1. LiNiPO4 (space group Cmcm): LDA+U max. atomic spin moment ms 1.734 μB; vs experiment: LiNiPO4 (olivine, Pnma): ordered moment = 2.2 μB (for Ni)
2. Ag2InBSe4 (space group I-4), Bi_Se center, 1 of 16 replaced: AK13 (remark: doubtful: differences from other cells or methods may come from unequal k-meshes, smearings or other settings) max. atomic spin moment ms 0.391 μB
3. Sc2V3O8 (space group C2/m): HSE max. atomic spin moment ms 1.603 μB
4. Ba2UMnS6 (space group Fm-3m): GGA-PBEsol (remark: doubtful) max. atomic spin moment ms 3.639 μB
5. defect antifluorite Li6CoO4, Zn_Li center (site 2 of 2), 1 of 24 replaced: GGA-PBEsol (remark: doubtful: this method may have relaxed the cell to another structure than the given one) max. atomic spin moment ms 2.239 μB
6. LaCrF6 (001) (space group Fm-3m), 12.6-Å-thick slab: HSE max. atomic spin moment ms 2.573 μB
7. scheelite-type SrMoO4 (space group I41/a), Ta substituting for Mo, 1 in 4: r²SCAN+D3(BJ)-ATM (remark: doubtful: the cell may not be fully relaxed) max. atomic spin moment ms 0.236 μB
8. MnFe2CoPt2 (space group P4mm), (110) surface, 5.6 Å film: GGA-PBEsol (remark: doubtful) max. atomic spin moment ms 3.475 μB
9. Cu2Mn2Ga2Se5S (space group P1): r²SCAN (remark: not the ground state) max. atomic spin moment ms 4.329 μB
10. KNaSmTaO5 (space group P4/nmm): TASK max. atomic spin moment ms 4.936 μB
11. Ba5V5O14 (space group P-3m1): r²SCAN max. atomic spin moment ms 1.769 μB
12. InFeTa2O8 (space group Cm): WC max. atomic spin moment ms 3.957 μB
13. MgV2O5 (space group Cmcm): r²SCAN+D3(BJ) max. atomic spin moment ms 0.777 μB
14. MgVO2 (space group I4_1/amd): LDA max. atomic spin moment ms 2.644 μB
15. double perovskite Ca2CrSbO6 (010), 11.0-Å-thick slab: GGA-PBEsol max. atomic spin moment ms 2.078 μB
16. VPt3S2Se6 (space group Pm), 2D slab, 1L: HSE06+D3(BJ) max. atomic spin moment ms 1.329 μB
17. Rb2AgFeF6 (space group Fm-3m), Hg_Ag center, 1 of 4 replaced: vdW-DF-cx+U (remark: not the ground state) max. atomic spin moment ms 4.380 μB
18. double perovskite LiLa2ReO6: r²SCAN+rVV10 (remark: doubtful: differences from other cells or methods may come from unequal k-meshes, smearings or other settings) max. atomic spin moment ms 1.032 μB
19. Na2Li2NpO5 (space group Cm), (010) surface, 9.0 Å film: HSE12s max. atomic spin moment ms 1.062 μB
20. FeBi2F8 (space group C2/m), (010) surface, 3.7 Å film: PBEsol+SOC max. atomic spin moment ms 3.625 μB, maximum absolute local orbital moment 0.217 μB
21. Ag2Cu3F8 (space group C2/m): optPBE-vdW max. atomic spin moment ms 0.696 μB
22. Rb2MnCl4 (space group I4/mmm): r²SCAN+rVV10 max. atomic spin moment ms 4.530 μB; vs experiment: ordered moment = 4.4 μB (tetragonal, for Mn, 4.2 K)
23. GdYNb2O8 (space group I-4m2): BEEF-vdW max. atomic spin moment ms 6.760 μB
24. Fe5CoPt4 (space group Pmmm): HSE max. atomic spin moment ms 3.546 μB
25. NaGdSe2 (11-20) (space group R-3m), 4.1-Å-thick slab: PBEsol+D3(BJ)+U+SOC max. atomic spin moment ms 6.857 μB, maximum absolute local orbital moment 0.002 μB
26. Cs3MnH5 (space group I4/mcm): PBEsol+SOC max. atomic spin moment ms 4.126 μB, maximum absolute local orbital moment 0.001 μB
27. KGdS2 (space group R-3m): GGA-PBEsol max. atomic spin moment ms 6.927 μB
28. Mg2MnGaN4 (110) (space group Pmn2_1), 8.5-Å-thick slab: SCAN max. atomic spin moment ms 1.787 μB
29. Li3SbNi2O6 (space group C2/m): HSE max. atomic spin moment ms 1.725 μB; vs experiment: ordered moment = 1.62 μB (for Ni, low-temperature neutron powder diffraction)
30. Na3Ce2C4O12F (space group P63/mmc): MGGAC max. atomic spin moment ms 1.022 μB
31. double perovskite Ba2DySbO6: GGA-PBEsol max. atomic spin moment ms 4.819 μB
32. K2NiCl4 (space group I4/mmm), (001) surface, 15.0 Å film: HSE max. atomic spin moment ms 1.743 μB